Simulation summary

At the r²SCAN level, tetragonal dimagnesium silicate (Mg2SiO4) [I-42d, No. 122] shows an a-axis length of 6.934 Å, a lattice parameter c of 6.444 Å, a ρ_calc of 3.017 g/cm^3, an average nearest-neighbor distance of 1.732 Å and an average distance d_avg from Si to the 4 nearest atoms of 1.635 Å. Measurements on Mg2SiO4 (olivine, Pnma) find a density of 3.21 g/cm³.
At the r²SCAN level, Ag2CdGeSe2Te2 [C2] (+1% uniaxial strain along [010]) shows an a-axis length of 13.71 Å, a lattice constant b of 6.194 Å, a lattice parameter c of 6.081 Å, a ρ_calc of 5.783 g/cm^3, an average nearest-neighbor distance of 2.550 Å and a minimum first-shell coordination distance d_min of Te of 2.618 Å.
At the r²SCAN+rVV10 level, trigonal HfZrNbTe6 [P3m1, No. 156] (biaxially strained by -1.6% in the (0001) plane) shows an a-axis length of 3.820 Å, a lattice parameter c of 20.51 Å, a ρ_calc of 7.228 g/cm^3, an average nearest-neighbor distance of 2.852 Å, a minimum first-shell coordination distance d_min of Zr of 2.878 Å and a distance from Zr to its farthest first-shell neighbor of 2.879 Å.
According to HSE06, monoclinic AgInSTe [Cc, No. 9] has an a-axis length of 8.791 Å, a lattice constant b of 8.810 Å, a lattice parameter c of 7.359 Å, a ρ_calc of 5.447 g/cm^3, an average nearest-neighbor distance of 2.588 Å and a lattice parameter β (conventional cell) of 125.1 degrees.
According to r²SCAN, tetragonal LiCa2NTe [P4/mmm, No. 123] has an a-axis length of 4.888 Å, a lattice parameter c of 4.268 Å, a ρ_calc of 3.725 g/cm^3 and an average nearest-neighbor distance of 2.480 Å.
According to r²SCAN, trigonal MnNi3Ga2 [P-3m1, No. 164] has an a-axis length of 4.069 Å, a lattice parameter c of 5.028 Å, a ρ_calc of 8.533 g/cm^3, an average nearest-neighbor distance of 2.455 Å, a minimum first-shell coordination distance d_min of Ni of 2.425 Å and a distance from Ni to its farthest first-shell neighbor of 3.037 Å.
At the r²SCAN level, Zr4RuCu [Cmmm] (+1% biaxial strain in the (100) plane) shows an a-axis length of 4.582 Å, a lattice constant b of 10.87 Å, a lattice parameter c of 4.669 Å, a ρ_calc of 7.563 g/cm^3, an average nearest-neighbor distance of 2.826 Å and a minimum first-shell coordination distance d_min of Zr of 2.823 Å.
According to r²SCAN+D3(BJ), monoclinic copper aluminium ditelluride (CuAlTe2) [Pm, No. 6] (external pressure of 1 GPa) has an a-axis length of 4.062 Å, a lattice constant b of 4.057 Å, a lattice parameter c of 6.107 Å, a ρ_calc of 5.706 g/cm^3, an average nearest-neighbor distance of 2.627 Å and a minimum first-shell coordination distance d_min of Al of 2.629 Å. Measurements on CuAlTe2 (chalcopyrite, I-42d) at ambient pressure find a density of 5.5 g/cm³.
At the r²SCAN level, NaHS [I4/m] (+1.2% biaxial strain in the (001) plane) shows an a-axis length of 7.394 Å, a lattice parameter c of 7.813 Å, a ρ_calc of 1.743 g/cm^3, an average nearest-neighbor distance of 1.865 Å, a minimum first-shell coordination distance d_min of H of 1.352 Å and a distance from H to its farthest first-shell neighbor of 1.352 Å. In experiments on unstrained NaHS (R-3m), the density is 1.79 g/cm³ (298 K).
According to r²SCAN, orthorhombic CaAg2 [Imma, No. 74] (biaxially strained by +1.5% in the (010) plane) has an a-axis length of 4.748 Å, a lattice constant b of 7.181 Å, a lattice parameter c of 8.235 Å, a ρ_calc of 6.051 g/cm^3, an average nearest-neighbor distance of 2.923 Å and a minimum first-shell coordination distance d_min of Ag of 2.772 Å. Experimentally, CaAg2 (Imma) has a = 4.68, b = 7.26, c = 8.14 Å (diffraction, on the paper's own axes).
At the r²SCAN level, Y2O2Se [P-3m1] (-3% uniaxial strain along [11-20]) shows an a-axis length of 3.833 Å, a lattice parameter c of 6.856 Å, a ρ_calc of 5.613 g/cm^3, an average nearest-neighbor distance of 2.394 Å, a minimum first-shell coordination distance d_min of Y of 2.256 Å and a distance from Y to its farthest first-shell neighbor of 2.293 Å.
At the r²SCAN level, CsZn4BiAs2 [P4/mmm] (at 1.5 GPa) shows an a-axis length of 4.220 Å, a lattice parameter c of 10.94 Å, a ρ_calc of 6.416 g/cm^3, an average nearest-neighbor distance of 2.696 Å, a minimum first-shell coordination distance d_min of Cs of 3.730 Å and a distance from Cs to its farthest first-shell neighbor of 4.220 Å.
According to r²SCAN, rhombohedral Mg2Pb2SnS5 [R3m, No. 160] (ε_[0001] = +1.2%, uniaxial) has an a-axis length of 3.950 Å, a lattice parameter c of 50.45 Å, a ρ_calc of 5.422 g/cm^3, an average nearest-neighbor distance of 2.775 Å, a minimum first-shell coordination distance d_min of Sn of 2.877 Å and a distance from Sn to its farthest first-shell neighbor of 2.916 Å.
According to r²SCAN, tetragonal TaRhNiCu [I-4m2, No. 119] has an a-axis length of 3.814 Å, a lattice parameter c of 7.287 Å, a ρ_calc of 12.72 g/cm^3 and an average nearest-neighbor distance of 2.637 Å.
According to r²SCAN, cubic MgYCu4 [F-43m, No. 216] has an a-axis length of 7.168 Å, a ρ_calc of 6.625 g/cm^3 and an average nearest-neighbor distance of 2.662 Å.
According to HSE06, monoclinic Sn2HfGeN4 [Cm, No. 8] has an a-axis length of 9.425 Å, a lattice constant b of 5.833 Å, a lattice parameter c of 5.279 Å, a ρ_calc of 7.379 g/cm^3, an average nearest-neighbor distance of 1.973 Å and a lattice parameter β (conventional cell) of 122.4 degrees.
At the r²SCAN level, In4NAs3 [R3m] (-2.4% biaxial strain in the (0001) plane) shows an a-axis length of 4.029 Å, a lattice parameter c of 41.37 Å, a ρ_calc of 5.978 g/cm^3, an average nearest-neighbor distance of 2.441 Å, a minimum first-shell coordination distance d_min of As of 2.558 Å and a distance from As to its farthest first-shell neighbor of 2.643 Å.
According to HSE06, orthorhombic Si2CN4 [Aea2, No. 41] (ε_[100] = -1.2%, uniaxial) has an a-axis length of 5.419 Å, a lattice constant b of 13.94 Å, a lattice parameter c of 4.862 Å, a ρ_calc of 2.246 g/cm^3, an average nearest-neighbor distance of 1.488 Å and a minimum first-shell coordination distance d_min of N of 1.199 Å. Experimentally, Si2CN4 (Aea2) has a = 5.44, b = 13.58, c = 4.81 Å (powder, diffraction, on the paper's own axes).
At the r²SCAN level, tetragonal AgCuHgSnTe4 [I-4, No. 82] (external pressure of 8 GPa) shows an a-axis length of 6.151 Å, a lattice parameter c of 11.91 Å, a ρ_calc of 7.375 g/cm^3, an average nearest-neighbor distance of 2.549 Å, a minimum first-shell coordination distance d_min of Ag of 2.655 Å and a distance from Ag to its farthest first-shell neighbor of 2.655 Å.
At the r²SCAN level, Sc3InN4 [Cmmm] (+4.5% biaxial strain in the (001) plane) shows an a-axis length of 6.692 Å, a lattice constant b of 9.543 Å, a lattice parameter c of 3.165 Å, a ρ_calc of 5.024 g/cm^3, an average nearest-neighbor distance of 2.295 Å and a minimum first-shell coordination distance d_min of N of 2.271 Å.
At the r²SCAN level, hexagonal BaMgPH [P6_3mc, No. 186] (biaxially strained by -2% in the (0001) plane) shows an a-axis length of 4.320 Å, a lattice parameter c of 11.15 Å, a ρ_calc of 3.567 g/cm^3, an average nearest-neighbor distance of 2.256 Å, a minimum first-shell coordination distance d_min of H of 1.895 Å and a distance from H to its farthest first-shell neighbor of 1.895 Å.
At the r²SCAN level, Cd4Hg3S6Se [R3m] (at 4 GPa) shows an a-axis length of 4.115 Å, a lattice parameter c of 70.50 Å, a ρ_calc of 6.373 g/cm^3, an average nearest-neighbor distance of 2.510 Å, a minimum first-shell coordination distance d_min of Cd of 2.498 Å and a distance from Cd to its farthest first-shell neighbor of 2.505 Å.
At the r²SCAN level, A-type yttrium sesquioxide [P-3m1, No. 164] (external pressure of 8 GPa) shows an a-axis length of 3.617 Å, a lattice parameter c of 5.682 Å, a ρ_calc of 5.824 g/cm^3, an average nearest-neighbor distance of 2.241 Å and an Y-site bond length averaged over the 7 nearest neighbours of 2.335 Å. Experiment gives Y2O3 (cubic, Ia-3) at ambient pressure a density of 5.03 g/cm³ (X-ray density).
According to r²SCAN, InGaZnO4 [R3m] (+2% uniaxial strain along [0001]) has an a-axis length of 3.291 Å, a lattice parameter c of 26.28 Å, a ρ_calc of 6.345 g/cm^3, an average nearest-neighbor distance of 1.991 Å, a minimum first-shell coordination distance d_min of Ga of 1.900 Å and a distance from Ga to its farthest first-shell neighbor of 1.992 Å. Experiment gives InGaZnO4 (amorphous) a density of 5.9 g/cm³ (film, X-ray reflectivity).